Computed values

rev-vdW-DF2 run on ReWS2Se2 (P3m1, No. 156), pressurized to 6 GPa finished: density of states within about 0.2 eV of the Fermi level = 0.406 states/eV per atom
GFN1-xTB (tight binding) run on 8H-silicon carbide, +1.6% biaxial strain in (0001), no Poisson relaxation finished: mean electron effective mass = 0.55 m_e; vs measured: unstrained SiC (α, wurtzite, P63mc): electron mass = 0.6 m_e
PET-OMat-S (machine-learned potential) run on hcp Mg (P63/mmc) finished: volume = 22.7 Å³/atom; vs measured: volume = 23.24 Å³/atom (diffraction)
LDA run on manganese(II) bromide, freestanding sheet, constrained to the FeBr2 lattice finished: electron affinity = 4.80 eV
HSE06 run on ordered WS1.25Se0.75 (Pm, No. 6), 55% unlike-species pairs, Pm ordering finished: calculated smallest direct gap = 1.772 eV
Stillinger-Weber (force field) run on zinc blende cadmium sulfide, under biaxial strain of -1% in the (001) plane finished: volume = 24.5 Å³/atom; vs measured: unstrained CdS (F-43m): volume = 24.81 Å³/atom (diffraction)
PBE+D3 run on silicon disulfide (P6_3/mmc, No. 194) finished: density of states within about 0.2 eV of the Fermi level = 0.124 states/eV per atom, energy relative to the Ibam structure = 535.4 meV/atom
GGA-PBEsol run on LaScB2O6 (R-3, No. 148), uniaxial strain ε = +1.5% along [11-20] finished: energy relative to the unstrained cell = 1.198 meV/atom, uniaxial stress, positive in tension = 2.346 GPa